Simulation summary

MACE-MPA-0+D3(BJ) (machine-learned potential) predicts that K2PtS2 (Immm) has a volume of 23 Å³/atom. Experiment gives K2PtS2 (Immm) a volume of 23.82 Å³/atom (diffraction).